Simulation summary

formula	symmetry	theory	remark	maximum zone-center phonon frequency (no LO-TO splitting) [cm^-1]	measured
8H-SiC	P63mc	r²SCAN	without LO-TO splitting	964	SiC (3-layer polytype, F-43m): highest zone-centre phonon 795 cm⁻¹ (Raman)